DFT results

Calculations on hieratite (K2SiF6) with GW (G0W0@PBE) yield a calculated direct band gap of 11.81 eV. Experiment gives it an optical gap of 9.6 eV (powder, 7.3 K, exciton peak in synchrotron VUV luminescence excitation spectrum). With DFT-r2SCAN, we obtain for SrAl2ZrO6 (I-42m) an atomic volume of 10.1 Å^3/atom. With DFT-PBE, we obtain for orthorhombic Co3 Ni1 Si8 (Cmmm, #65) (P = 16 GPa) a longest Ni bond length in the first coordination shell of 2.291 Å and a volume change of -7.403 %. Calculations on trigonal Cu2 Hf1 Mg1 S4 (P-3m1, #164) with revPBE yield a density of states N(E) averaged over approximately EF ± 0.2 eV of 0.447 states/eV per atom. Calculations on monoclinic As6 Ga5 In1 (Cm, #8) with DFT-PBE yield a theoretical density of 5.081 g/cm³, a mean nearest-neighbor separation of 2.508 Å, a lattice parameter a of 7.148 Å, a unit cell dimension b of 12.38 Å, a c-axis length of 7.149 Å and a lattice parameter β (conventional cell) of 109.5 deg. With HSEsol, we obtain for a free-standing 2D crystal of ordered Sn0.5Ge0.5S0.5Se0.5 (remark: doubtful) a VBM depth below vacuum of 4.91 eV. With rev-vdW-DF2, we obtain for NbW2ReS8 (Pmm2) (+1.6% uniaxial strain along [001], other dimensions held) a hole effective mass mh* harmonically averaged over directions of 0.711 m₀, a total energy per atom referenced to zero strain of 3.110 meV atom⁻¹ and an axial stress under uniaxial loading (tensile positive) of 3.565 GPa. With DFT (LDA), we obtain for HCl (I4mm) (at 3 GPa) an atomic volume of 13.7 Å^3/atom. In experiments on HCl (Cmc21) at ambient pressure, the volume is 19.77 Å³/atom (diffraction). Calculations on orthorhombic Au1 I1 Te2 (Pmma, #51) ((001) biaxial strain, ε = +2.4%) with DFT-PBEsol (remark: doubtful) yield a density of states N(E) averaged over approximately EF ± 0.2 eV of 0.119 states/eV per atom. Calculations on monoclinic ordered GeSe0.75Te0.25 (Pm, #6) with rev-vdW-DF2 yield a hole effective mass mh* harmonically averaged over directions of 0.345 m₀. Calculations on layered perovskite Sr2MoO4 (P = 8 GPa) with DFT-PBEsol yield a volume change of -4.645 %. Calculations on CuPt-ordered InGaP2 (R3m) (at 0.5 GPa) with GFN1-xTB (tight binding) (remark: without LO-TO splitting) yield a highest optical phonon frequency at Γ of 347 1/cm. As measured, InGaP2 (alloy, F-43m) at ambient pressure has a highest zone-centre phonon of 372 cm⁻¹ (infrared transmission). With rev-vdW-DF2, we obtain for hexagonal Pd1 Te2 (P63/mmc, #194) (remark: doubtful) an energy relative to the pyrite phase of 131.1 meV atom⁻¹. With DFT-r2SCAN, we obtain for trigonal ordered CdS0.25Se0.5Te0.25 (P3m1, #156) ((0001) biaxial strain, ε = -1.5%) an atomic volume of 29.0 Å^3/atom. Calculations on orthorhombic Ca1 Cu3 Zn2 (Cmmm, #65) ((010) biaxial strain, ε = -1%) with PET-MAD-S 1.6 (machine-learned potential) yield a total energy per atom referenced to zero strain of 1.353 meV atom⁻¹ and an average in-plane stress (tensile positive) of -1.370 GPa. Calculations on hexagonal Ge1 Hg1 Se2 (P-6m2, #187) with DFT (LDA) yield a density of states N(E) averaged over approximately EF ± 0.2 eV of 0.327 states/eV per atom. With DFT-PBEsol, we obtain for ScPb2TaO6 (P4/mmm) (started as P4/mmm) an atomic volume of 13.3 Å^3/atom. With DFT (LDA), we obtain for rhombohedral Cr1 Sn1 Te3 (R-3, #148) an atomic volume of 28.2 Å^3/atom. Calculations on Sn2PtS4Se2 (P3m1) (at 1 GPa) with DFT-HSE06 yield a calculated E_gap of 0.61 eV. Calculations on trigonal ordered Sn0.25Si0.25Ge0.5 (P3m1, #156) (uniaxial [11-20] strain of +2.4%) with DFT-r2SCAN yield an atomic volume of 25.4 Å^3/atom. Calculations on ZrNbN2 (Pmmn) with DFT-r2SCAN yield a density of states N(E) averaged over approximately EF ± 0.4 eV of 0.338 states/eV per atom and an E − E(Pmma ordering) of -34.39 meV atom⁻¹. Calculations on monoclinic Bi1 Ge2 Sb3 Te8 (Cm, #8) with SCAN (remark: doubtful: it includes the strain energy of another functional's geometry) yield a ΔEf of 0.02 eV/atom. Calculations on orthorhombic Au1 Co1 Sn2 (Imm2, #44) with PET-OMat-S (machine-learned potential) (remark: without LO-TO splitting) yield a highest optical phonon frequency at Γ of 213 1/cm. Calculations on HgGaS2 (P-6m2) with PBE+D3(BJ) (remark: without LO-TO splitting) yield a highest optical phonon frequency at Γ of 277 1/cm.